[r²SCAN] HfZr3CN3 [P4/mmm]: computed band gap = 0.00 eV
[r²SCAN] Zn4AuHf [P6/mmm], -2.4% axial strain along [0001] at fixed cross-section: computed band gap = 0.00 eV
[HSEsol] ScHSSe [Cmc21], (010) in-plane biaxial strain of +2%: computed band gap = 1.97 eV
[r²SCAN+rVV10] LiCuAl2Se2S2 [C2]: computed band gap = 2.45 eV
[r²SCAN] FeCu2Ga [Fm-3m], at 6 GPa: computed band gap = 0.00 eV
[HSE06] AlPt4Ti5 [P4/mmm]: computed band gap = 0.00 eV
[HSE06+D3(BJ)] N [P-1], +0.75% strain applied along the [010] axis: computed band gap = 8.91 eV [lab value: N2 (Pa-3): optical gap = 8.5 eV (film, 6 K, VUV absorption)]
[HSE06] CsClF6 [R-3]: computed band gap = 4.76 eV
[DD-r²SCANH] Sr4Zr3O10 [I4/mmm], +2% uniaxial strain along [110]: computed band gap = 5.60 eV
[LDA] PdCo3SiGe3 [Cm], -2.4% biaxial strain in the (100) plane: computed band gap = 0.00 eV
[evGW@r²SCAN] Mg2SbAs3 [Cmc21]: computed band gap = 1.35 eV
[r²SCAN] MnCaTeSO8 [P3m1]: computed band gap = 1.73 eV
[MS-PBEl] TiHf2S4Se2 [Cm]: computed band gap = 0.49 eV
[HSE06] Sn2Rh3CoSc2 [Fmmm]: computed band gap = 0.00 eV
[RS-DDH] BiScCa2O6 [Fm-3m]: computed band gap = 4.63 eV
[HSE06] PtNi3Nb8 [C2/m]: computed band gap = 0.00 eV
[r²SCAN+D4] C10F8 [P21/c]: computed band gap = 3.25 eV
[PBEsol+DMFT] V3MgN [Pm-3m]: computed band gap = 0.00 eV
[LAK] RbTl2AsF6 [Fm-3m], with the lattice vectors of Cs2RbAsF6: computed band gap = 2.78 eV
[r²SCAN] V4BaO6 [P4/mmm]: computed band gap = 0.00 eV
[HSEsol] NiCa2N2 [I4/mmm], strained +3.6% in shear between [001] and [110]: computed band gap = 2.35 eV
[mTASK] GeS2 [P42/nmc], external pressure of 4 GPa: computed band gap = 2.72 eV [lab value: GeS2 (amorphous, glass) at ambient pressure: optical gap = 3.2 eV (approximate)]
[HSE06] ZnAs2 [I4122]: computed band gap = 1.08 eV [lab value: ZnAs2 (monoclinic, P21/c): band gap = 1.05 eV (exciton optical spectroscopy)]
[r²SCAN] Ta2Sr3O8 [R-3m]: computed band gap = 4.85 eV